DFT results

ScMnB3C [Pbam] was studied in DFT (r2SCAN), where its computed band gap equals 0.00 eV. Within evGW0, AlGeSe [P-3m1] is found to have a computed band gap of 1.52 eV. CeY2H6 [I4/mmm] was studied in hybrid DFT (HSE06), where its computed band gap equals 0.00 eV. Hf<sub>2</sub>NiO<sub>6</sub> [P2<sub>1</sub>2<sub>1</sub>2<sub>1</sub>] was studied in r2SCAN+U, where its computed band gap equals 1.71 eV. Within hybrid DFT (HSE06), CoNiNa<sub>2</sub>O<sub>4</sub> [P2/m] is found to have a computed band gap of 1.54 eV. Within hybrid DFT (HSE06), AlGaCu<sub>2</sub>S<sub>4</sub> [I-4] is found to have a computed band gap of 2.61 eV. Within DFT (r2SCAN), Tc<sub>3</sub>MnO<sub>8</sub> [P2] is found to have a computed band gap of 0.68 eV. W10O3N15 [Cm] was studied in hybrid DFT (HSE06), where its computed band gap equals 0.84 eV. Within r2SCAN+rVV10, ZnCoS2 [I-42d] is found to have a computed band gap of 1.30 eV. Within hybrid DFT (HSE06), BeH(BH4) [C2221] is found to have a computed band gap of 5.74 eV. Within DFT (r2SCAN), VTiLaO<sub>6</sub> [P4mm] is found to have a computed band gap of 0.32 eV. Experimentally, CuP2 (P21/c) has a band gap of 1.55 eV (optical absorption edge at room temperature). CuP2 [P21/c] was studied in hybrid DFT (HSE06), where its computed band gap equals 1.50 eV. ScAlZrSe5 [C2/m] was studied in r2SCAN+rVV10, where its computed band gap equals 1.01 eV. MgLi<sub>2</sub>O<sub>2</sub> [I-42d] was studied in DFT (r2SCAN), where its computed band gap equals 4.64 eV. NiAgY<sub>2</sub>O<sub>5</sub> [Immm] was studied in r2SCAN+U, where its computed band gap equals 0.50 eV. Within DFT (r2SCAN), CoMn<sub>3</sub>HfSc [Cm] is found to have a computed band gap of 0.00 eV. Within DFT (r2SCAN), PdCuAgO<sub>2</sub> [I4/mmm] is found to have a computed band gap of 0.00 eV. MoKAsS [R3m] was studied in hybrid DFT (HSE06), where its computed band gap equals 1.27 eV. TlCd<sub>5</sub>O<sub>7</sub>H<sub>6</sub>F<sub>5</sub> [Pm] was studied in hybrid DFT (HSE06), where its computed band gap equals 2.42 eV. Nb<sub>5</sub>FeO<sub>14</sub> [C2/m] was studied in hybrid DFT (HSE06), where its computed band gap equals 2.18 eV. Within hybrid DFT (HSE06), Mn<sub>2</sub>KS<sub>2</sub> [I4/mmm] is found to have a computed band gap of 1.02 eV. Within hybrid DFT (HSE06), Ni<sub>2</sub>Ba<sub>2</sub>O<sub>5</sub> [R32] is found to have a computed band gap of 3.39 eV. Within G0W0 with spin-orbit coupling, K2TeSe3 [P21/c] is found to have a computed band gap of 2.96 eV. Within GW (G0W0 from HSE06), PtSO<sub>4</sub> [Im-3m] (start: HSE06) is found to have a computed band gap of 4.39 eV.